Simulation summary

Co9Ag [Amm2] / PET-OMat-S (machine-learned potential) / bulk modulus 162 GPa
Ce2AsN2 [I4/mmm], at 2 GPa / r2SCAN+rVV10 / volume 18.7 Å³ per atom
low quartz (SiO2), -4.5% biaxial strain in the (0001) plane / MACE-MPA-0 (machine-learned potential) / volume 12.3 Å³ per atom; vs experiment: unstrained SiO2 (P3221): volume = 12.55 Å³/atom (diffraction)
thortveitite-type Mg2As2O7 [C2/m], +1% uniaxial strain along [100] / PBE / lattice constant a 6.680 Å / lattice constant b 8.652 Å / lattice constant c 4.837 Å / density 3.795 g/cm³ / mean distance to the nearest neighbour 1.776 Å / shortest distance from As to its first shell of neighbours 1.704 Å; vs experiment: Mg2As2O7 (C2/m): a = 6.567, b = 8.524, c = 4.739 Å (X-ray diffraction, on the paper's own axes); unstrained Mg2As2O7 (thortveitite type, C2/m): density = 3.982 g/cm³ (directly measured density)
Ti3Mo3Al2C4 [P-3m1], at 4 GPa / PET-OMat-S (machine-learned potential) / volume 12.3 Å³ per atom
BaPbHf2O6 [Pmm2], +2.4% uniaxial strain along [001], other dimensions held / PBEsol (remark: without LO-TO splitting) / highest zone-center phonon 730 cm⁻¹
zinc-blende SnC [F-43m] / HSE06+D3(BJ) / calculated band gap 1.41 eV
VNb2TaO8 [Pm] / MACE-MPA-0 (machine-learned potential) / lowest optical phonon at the zone centre (negative if imaginary) 44.20 cm⁻¹
Pr2NiPtO6 [P2_1/c] / PBE+U / volume 12.6 Å³ per atom
In3Cu5O4 [Pm], at 4 GPa / PBEsol / volume 14.0 Å³ per atom
HfZr3O8 [P-4m2] / GW (G₀W₀@PBE) / calculated band gap 5.69 eV
RbScO2 [P6_3/mmc], -4.5% biaxial strain in the (0001) plane, other dimensions held / PBE / mean distance to the nearest neighbour 2.290 Å / shortest distance from O to its first shell of neighbours 2.127 Å / longest distance from O to its first shell of neighbours 2.127 Å
GeSe, two-dimensional structure / WC / ionization energy 4.31 eV
In3Al2P5 [I-4m2] / LAK / hole mass (harmonic mean over directions) 0.314 m_e
Sc2Se2Te, two-dimensional structure / r2SCAN / ionization energy 5.75 eV
TiSiC2 [R3m], -1% biaxial strain in the (0001) plane / PBEsol / strain normal to the (0001) plane 0.541 %